Calculated properties

- LuAgSi in P-62m, hexagonal: DFT-r2SCAN electronic density of states near the Fermi level (within about 0.2 eV) 0.127 states/eV per atom
- Fr2CuCl5 in P4/mmm: DFT-r2SCAN (remark: doubtful: the k-mesh, or the interpolation on it, may be too coarse) largest local spin magnetic moment μ_spin 0.535 Bohr magnetons
- rock-salt YN in Fm-3m, -1.5% biaxial strain in the (111) plane, other dimensions held: WC (remark: doubtful: the gap is so narrow that the bands may be crossed or inverted) computed E_g 0.02 eV [measured: unstrained YN (Fm-3m): band gap = 1.5 eV]
- SrMg2Hg6 in Immm, orthorhombic: MACE-MPA-0 (machine-learned potential) (remark: doubtful: it relaxed to a cell whose proportions differ from the given one's by over 8%; without LO-TO splitting) maximum zone-center phonon frequency (no LO-TO splitting) 177 cm-1
- AgBi2F8 in C2/m, monoclinic: DFT-PBEsol formation energy per atom -2.01 eV atom⁻¹
- Ti3Sn in Pm-3m, cubic, in the Sc3Sn lattice: DFT-PBEsol bulk modulus B 38 GPa
- Fr2ZrH6 in P-3m1: DFT-r2SCAN Debye temperature from elastic constants 156.9 K
- FeCoPd6 in P4/mmm, tetragonal, -2.25% biaxial strain parallel to (001): DFT-PBEsol computed E_g 0.00 eV
- In3GaN3Sb in P3m1, trigonal: SCAN+rVV10 computed E_g 0.00 eV
- Ag2InO4 in I41/a: MACE-MPA-0 (machine-learned potential) (remark: without LO-TO splitting) maximum zone-center phonon frequency (no LO-TO splitting) 532 cm-1
- W2MoRh in R-3m, rhombohedral, in the W2MoCo lattice: DFT-HSE06 computed E_g 0.00 eV
- BiInO3 in Pnma, orthorhombic: GAM V/N 14.6 A^3/atom [measured: volume = 13.99 Å³/atom (diffraction)]
- Nb10Pb7 in P-31m, trigonal, -2.4% biaxial (0001) strain at constant perpendicular cell length: r2SCAN+SOC electronic density of states near the Fermi level (within about 0.4 eV) 0.594 states/eV per atom, energy relative to the unstrained structure 23.71 meV per atom, average in-plane normal stress (+ tensile, − compressive) -8.002 GPa
- FeCuSbAsO6 in R3, rhombohedral: DFT-PBEsol total magnetic moment per atom 0.30 μB/atom
- NbMoNi2Co4 in Cmmm, orthorhombic: SevenNet-0 (machine-learned potential) lowest zone-center optical phonon frequency (negative if imaginary) 91.59 cm-1
- MgLaYAl in P4_2/mmc, tetragonal: MACE-MPA-0 (machine-learned potential) ΔE vs. F-43m order 15.74 meV per atom
- B2 CuZr: DFT-r2SCAN (remark: doubtful: it includes the strain energy of another functional's geometry) ΔE (vs. Cm phase) 43.56 meV per atom
- layered perovskite Sr2MoO4 in I4/mmm, tetragonal, +2% uniaxial deformation along [001]: CHGNet 0.3.0 (machine-learned potential) energy relative to the unstrained structure 2.218 meV per atom, uniaxial stress (tension positive) 2.474 GPa
- ZrNb2AlC2 in P63/mmc: SOGGA formation energy per atom -0.71 eV atom⁻¹
- Cs2CdPH in P2_1/m, monoclinic: DFT-r2SCAN (remark: doubtful) electron effective mass m* 0.45 m₀
- NaC in Fm-3m, cubic: DFT-PBEsol electronic density of states near the Fermi level (within about 0.2 eV) 1.077 states/eV per atom, average Fermi velocity 3.528 10⁵ m/s, ΔE (vs. I41/acd phase) 2341 meV per atom
- C11H7N in P21, +2.25% biaxial strain in the (001) plane: DFT (LDA) orientationally averaged effective hole mass (harmonic average) 2.928 m₀
- AlN: DFT-HSE06 computed E_g 5.62 eV [measured: band gap = 6.28 eV (wurtzite, 300 K)]
- Al3B3N4As2 in Amm2, orthorhombic: vdW-DF-cx electronic density of states near the Fermi level (within about 0.4 eV) 0.145 states/eV per atom